{"compound": "Mg2Hg3SeTe4", "space_group": "R3m", "method": "r2SCAN", "remark": "without LO-TO splitting", "top zone-centre optical mode [cm^-1]": 265}
{"compound": "Mg3CdO4", "space_group": "Pmm2", "method": "PBEsol", "remark": "without LO-TO splitting", "top zone-centre optical mode [cm^-1]": 594}
{"compound": "CaIrCuZn", "space_group": "No. 160", "method": "r2SCAN", "remark": "without LO-TO splitting", "top zone-centre optical mode [cm^-1]": 246}
{"compound": "Sn4Se3Te", "space_group": "No. 166", "system": "+1.5% (0001) biaxial strain, out-of-plane dimension fixed", "method": "PET-OMat-S (machine-learned potential)", "remark": "without LO-TO splitting", "top zone-centre optical mode [cm^-1]": 149}
{"compound": "LiZn2ScSe4", "space_group": "No. 121", "system": "under 1 GPa pressure", "method": "r2SCAN", "remark": "without LO-TO splitting", "top zone-centre optical mode [cm^-1]": 366}
{"compound": "In2AlAs3", "space_group": "Imm2", "method": "r2SCAN", "remark": "without LO-TO splitting", "top zone-centre optical mode [cm^-1]": 342}
{"compound": "ScRhPt2", "space_group": "No. 123", "method": "PET-MAD-S 1.6 (machine-learned potential)", "remark": "without LO-TO splitting", "top zone-centre optical mode [cm^-1]": 233}
{"compound": "chalcopyrite-type ZnGeP2", "system": "+1% equibiaxial strain in (110)", "method": "r2SCAN", "remark": "without LO-TO splitting", "top zone-centre optical mode [cm^-1]": 386, "measured": "unstrained ZnGeP2 (I-42d): highest zone-centre phonon = 399 cm⁻¹ (optical phonon spectroscopy)"}
{"compound": "Ca3ZnO4", "space_group": "No. 65", "method": "rigid-ion Morse (force field)", "remark": "without LO-TO splitting", "top zone-centre optical mode [cm^-1]": 638}
{"compound": "RbK3Na2P2", "space_group": "No. 156", "method": "r2SCAN", "remark": "without LO-TO splitting", "top zone-centre optical mode [cm^-1]": 186}
{"compound": "Nb5Mn", "space_group": "No. 65", "method": "HSE06", "remark": "without LO-TO splitting", "top zone-centre optical mode [cm^-1]": 271}
{"compound": "SrCa2PbTeSe3", "space_group": "No. 6", "method": "PBEsol", "remark": "without LO-TO splitting", "top zone-centre optical mode [cm^-1]": 220}
{"compound": "Cu2CdSiS2Te2", "space_group": "No. 5", "system": "+1% [001] uniaxial strain", "method": "r2SCAN", "remark": "without LO-TO splitting", "top zone-centre optical mode [cm^-1]": 462}
{"compound": "MgCd2S3", "space_group": "No. 71", "method": "PBEsol", "remark": "without LO-TO splitting", "top zone-centre optical mode [cm^-1]": 257}
{"compound": "Cu2Al3", "space_group": "No. 164", "system": "+2% [11-20] uniaxial strain", "method": "PBEsol", "remark": "without LO-TO splitting", "top zone-centre optical mode [cm^-1]": 357}
{"compound": "Sr2PtH4", "space_group": "No. 139", "system": "-1% equibiaxial strain in (001)", "method": "LDA+SOC", "remark": "without LO-TO splitting", "top zone-centre optical mode [cm^-1]": 2001}